Calculated properties

Q: What does PBEsol give for orthorhombic magnesium germanium nitride?
A: The lattice constant a is 5.499 Å, the lattice constant b is 6.620 Å, the lattice constant c is 5.174 Å, the density is 4.407 g/cm³ and the mean distance to the nearest neighbour is 1.913 Å.
Experimentally, MgGeN2 (Pna21) has a = 5.502, b = 6.625, c = 5.184 Å (293 K, powder XRD, on the paper's own axes) and a density of 4.41 g/cm³ (X-ray density, X-ray powder diffraction).

Q: What does PBEsol give for an isolated sheet of Ga2SeTe2 (on the lattice of Sc2SeTe2)?
A: The work function is 5.29 eV.

Task: estimate the MACE-MPA-0 (machine-learned potential) result for Fe3NiN (Pm-3m, no. 221).
Answer: volume 10.5 Å³ per atom

Q: What does PBEsol give for an isolated sheet of Bi2Sb2SeTe5 (+3% uniaxial strain along a shortest lattice vector, other dimensions held)?
A: The mean distance to the nearest neighbour is 3.010 Å, the height between the outermost atoms is 7.340 Å, the shortest distance from Se to its first shell of neighbours is 3.051 Å and the longest distance from Se to its first shell of neighbours is 3.098 Å.